1. Sn5S2Se2Te (R3m): DFT-r2SCAN lowest zone-center optical phonon frequency (negative if imaginary) 30.58 cm⁻¹
2. antiperovskite Mn3PtN (Pm-3m): DFT-PBEsol (remark: not the ground state) volume 11.2 Å3/atom [measured: volume 12.53 Å³/atom (diffraction)]
3. monoclinic W<sub>3</sub>Te<sub>5</sub>Se (Cm), in the W<sub>3</sub>Te<sub>5</sub>S lattice: DFT-HSE06 theoretical energy gap 1.37 eV
4. rhombohedral ordered MgSe<sub>0.5</sub>Te<sub>0.5</sub> (R-3m), ε_[1-100] = -0.5%, uniaxial: LAK volume 23.8 Å3/atom
5. triclinic SiGeN<sub>2</sub>O (P1): DFT-r2SCAN lowest zone-center optical phonon frequency (negative if imaginary) 151.3 cm⁻¹
6. rhombohedral magnesium hexafluorostannate (R-3): PET-MAD-S 1.6 (machine-learned potential) E<sub>f</sub> -2.80 eV/atom
7. monoclinic gallium aluminum telluride (Ga<sub>2</sub>AlTe<sub>3</sub>) (C2/m), ε_[010] = -2.4%, uniaxial: HSE06+D3(BJ) theoretical direct band gap 2.162 eV
8. cubic lithium copper titanium selenide (LiCu<sub>3</sub>TiSe<sub>4</sub>) (P-43m): DFT-r2SCAN (remark: without LO-TO splitting) highest Γ-point phonon frequency 346 cm⁻¹
9. tetragonal W-Cu-Ir-Rh compound WCuIrRh (I-4m2): DFT-HSE06 lowest zone-center optical phonon frequency (negative if imaginary) 131.4 cm⁻¹
10. trigonal KNaPH (P3m1): DFT-r2SCAN E<sub>f</sub> -0.42 eV/atom
11. tetragonal InAl<sub>2</sub>PAs<sub>2</sub> (I-4m2): DFT (LDA) lowest zone-center optical phonon frequency (negative if imaginary) 64.21 cm⁻¹
12. orthorhombic lanthanum bismuth sulfide (La<sub>3</sub>Bi<sub>2</sub>S) (Immm): DFT-PBEsol near-Fermi-level density of states (DOS, window half-width ≈ 0.2 eV) 0.402 states/eV per atom, G<sub>Hill</sub> 31.88 GPa, Young's modulus E in the Hill approximation 81.39 GPa, ν<sub>VRH</sub> 0.277, polycrystalline longitudinal sound velocity 3.689 km/s, aggregate shear-wave velocity V<sub>S</sub> 2.050 km/s